Calculated properties

According to r²SCAN, Ba2SnTiO6 (#123) (ε_biax = +1.6% in the (001) plane, all other strains zero) has an energy relative to the unstrained cell of 8.274 meV/atom and a mean in-plane stress, positive in tension of 5.911 GPa.

At the PBE+U level, Na2VOF5 (P31) shows a volume of 13 Å³/atom.

At the PBEsol level, Zn4Se3Te (#8) shows a mean electron mass of 0.09 m_e.

According to r²SCAN, CsAgMnO3 (#63) has a largest spin moment on one atom of 2.830 μB.

At the PBE+D3(BJ) level, In3Ga5Te3Se5 (#156) ((0001) biaxial strain, ε = -1.5%) shows a lattice constant a of 3.919 Å, a lattice constant c of 33.23 Å, a density of 5.525 g/cm³, a mean distance to the nearest neighbour of 2.579 Å, a shortest distance from Se to its first shell of neighbours of 2.520 Å and a longest distance from Se to its first shell of neighbours of 2.639 Å.

According to HSE06@PBE, a sheet of Sn3PbO4 has a computed band gap of 3.7 eV.

According to PBE, ilmenite-type MgGeO3 (#148) has a volume of 10 Å³/atom. In experiments on MgGeO3 (R-3), the volume is 9.67 Å³/atom (diffraction).

At the PBEsol level, Hf3TiAl2C2 (#164) ((0001) biaxial strain, ε = +1.5%) shows a density of states within about 0.4 eV of the Fermi level of 0.337 states/eV per atom, an energy relative to the unstrained cell of 7.218 meV/atom and a mean in-plane stress, positive in tension of 4.853 GPa.

At the revPBE level, a sheet of WMoS4 (+3.2% uniaxial strain along a shortest lattice vector, other dimensions held) shows an energy relative to the unstrained cell of 11.22 meV/atom and a uniaxial stress, positive in tension of 3.797 N/m.

At the PET-MAD-S 1.6 (machine-learned potential) level, Sn3Si5 (#8) shows an energy of formation of 0.2 eV/atom.

At the HSE06@PBE level, Ge3Si3N8 (#6) (ε_biax = +2.4% in the (100) plane, all other strains zero) shows a computed smallest direct gap of 4.001 eV.

At the PBEsol level, Ba2LaNbO6 (#12) shows a volume of 16 Å³/atom. Experiment gives Ba2LaNbO6 (C2/m) a volume of 15.61 Å³/atom (300 K, diffraction).

At the HSE06 level, Ga2AlAs3 (#156) (under uniaxial strain of -1% in the [11-20] direction) shows a computed band gap of 1.6 eV.

At the PBEsol level, W2CrO9 (P4/mmm) shows a net moment of 0.0 μB/atom.

At the r²SCAN level, InI (#63) (under uniaxial strain of -1.6% in the [010] direction) shows a lattice constant a of 4.902 Å, a lattice constant b of 12.68 Å, a lattice constant c of 4.826 Å, a density of 5.353 g/cm³, a mean distance to the nearest neighbour of 3.198 Å and a shortest distance from I to its first shell of neighbours of 3.198 Å. As measured, InI (Cmcm) has a = 4.763, b = 12.781, c = 4.909 Å (diffraction, on the paper's own axes). As measured, unstrained InI (Cmcm) has a density of 5310 kg/m³.

According to LAK, AgTe (Pnma) has a computed smallest direct gap of 0.611 eV. In experiments on it, the band gap is 0.73 eV (orthorhombic).

At the PBEsol level, Pd4Cu5Sn3 (P3m1) shows a volume of 15 Å³/atom.

At the TPSS level, MnTe (P63/mmc) (remark: not the ground state) shows a net moment of 1.9 μB/atom.

At the r2SCAN+rVV10 level, PdAuAg2 (#25) ((001) biaxial strain, ε = -1%) shows a computed band gap of 0.0 eV.

At the PBE level, Pb6OSe5 (#12) shows a volume of 28 Å³/atom.

According to LDA, ZrTi2N3 (#164) (under 7.5 GPa pressure) has a volume of 10 Å³/atom.

At the PBEsol level, WTeO6 (#127) shows a density of 6.439 g/cm³, a mean distance to the nearest neighbour of 1.906 Å, a lattice constant a of 5.258 Å, a lattice constant c of 7.601 Å and a mean distance from the Te site to its 5 nearest neighbours of 1.919 Å.

According to PBE, InGa3Sb4 (#160) (under 8 GPa pressure) has a lattice constant a of 4.267 Å, a lattice constant c of 41.93 Å, a density of 6.111 g/cm³, a mean distance to the nearest neighbour of 2.591 Å, a shortest distance from Ga to its first shell of neighbours of 2.566 Å and a longest distance from Ga to its first shell of neighbours of 2.595 Å.

At the PET-OMat-S (machine-learned potential) level, Co2AlGa (#225) shows a shear modulus (Hill average) of 78.42 GPa, a Young's modulus (Hill average) of 204.4 GPa, an elastic constant C11 of 226.0 GPa, an elastic constant C12 of 146.6 GPa, an elastic constant C44 of 123.4 GPa and a Poisson's ratio (Hill average) of 0.303.